r2SCAN+rVV10 run on N2PSr8 in C2/m finished: phosphorus electric field gradient (V_zz) = -3.19 ×10²¹ V/m², P quadrupolar asymmetry parameter η_Q = 0.25, nitrogen electric field gradient (V_zz) = 0.66 ×10²¹ V/m², N quadrupolar asymmetry parameter η_Q = 0.74, absolute value of eQV_zz/h at the nitrogen nucleus = 0.327 MHz, highest pure quadrupole resonance frequency of nitrogen = 0.305 MHz
HSE06 hybrid DFT run on CdCu2SSe3Si in Cm, missing sulfur atom (remark: further charges may be stable) finished: (0/2+) thermodynamic transition level above the valence band edge = 0.26 eV, (0/2+) thermodynamic transition level below the conduction band edge = 1.41 eV, (2-/0) thermodynamic transition level above the valence band edge = 1.67 eV, (2-/0) thermodynamic transition level below the conduction band edge = 0.00 eV
r2SCAN meta-GGA run on Y2Co7 in R-3m finished: energy above hull (E_hull) = 28 meV atom⁻¹, Fermi-level density of states = 0.73 per eV per atom, γ_band = 15.48 mJ/(mol K²)
r2SCAN meta-GGA run on Au2InSrZn2 in P-3m1, 197Au Mössbauer spectrum finished: ΔE_Q(Au) = 1.66 mm/s, gold electric field gradient (V_zz) = 15.7 ×10²¹ V/m², Au quadrupolar asymmetry parameter η_Q = 0.00
r2SCAN meta-GGA run on AgAu2Zn8 in Immm finished: gold electric field gradient (V_zz) = 5.77 ×10²¹ V/m², Au quadrupolar asymmetry parameter η_Q = 0.23, absolute value of eQV_zz/h at the gold nucleus = 76.3 MHz, highest pure quadrupole resonance frequency of gold = 38.5 MHz
r2SCAN+SOC run on Fe4Pt5 in I4/mmm finished: MAE density = -0.85 MJ/m³, anisotropy energy E_ani = -0.17 meV per magnetic atom
r2SCAN meta-GGA run on Au2GaSn8 in C2/m, 197Au Mössbauer spectrum finished: ΔE_Q(Au) = 0.83 mm/s, gold electric field gradient (V_zz) = 6.84 ×10²¹ V/m², Au quadrupolar asymmetry parameter η_Q = 0.98
r2SCAN meta-GGA run on Co6PdY12 in Im-3 finished: mean spins by Hirshfeld partitioning (Co) = 0.74 μB
r2SCAN+SOC run on CCo12Ge4 in P4/mmm finished: m_orb(C) for M ∥ c = 0.008 Bohr magnetons, orbital contribution to the C magnetic moment with spins oriented along the a axis = -0.006 Bohr magnetons
PBE0 run on Pt3Tm in Pm-3m finished: formation energy per atom = -1.21 eV/atom [experiment: formation enthalpy -364.4 kJ/mol (powder, direct synthesis calorimetry)]
r2SCAN+U shifted to the HSE06 gap run on MnMoO6Sr2 in I4/m finished: 589 nm absorption coefficient due to k-conserving transitions = 7.7 per μm
r2SCAN+rVV10 run on Au2CuInTe4 in I-42m finished: gold electric field gradient (V_zz) = -4.43 ×10²¹ V/m², Au quadrupolar asymmetry parameter η_Q = 0.00
r2SCAN+U run on CoP2O6 in C2/c, at 600 K finished: 50% thermal conductivity accumulation frequency = 66 cm^-1
r2SCAN+U run on Ba4NiOs2O12 in R-3m finished: absolute value of eQV_zz/h at the osmium nucleus = 117 MHz, highest pure quadrupole resonance frequency of osmium = 58.6 MHz
r2SCAN meta-GGA run on Zr(SO4)2 in Pnma, at 300 K finished: a-axis lattice thermal conductivity = 1.4 W/m·K, b-axis lattice thermal conductivity = 1.9 W/m·K
r2SCAN with HSE06 band edges run on ordered In1.75Ga0.25O3 in C2/c, substitutional chlorine on the oxygen site, 8f site at (0.13, 0.37, 0.04), most favorable growth conditions for the defect (remark: further charges may be stable) finished: formation energy (E_F = E_g/2) = 0.11 eV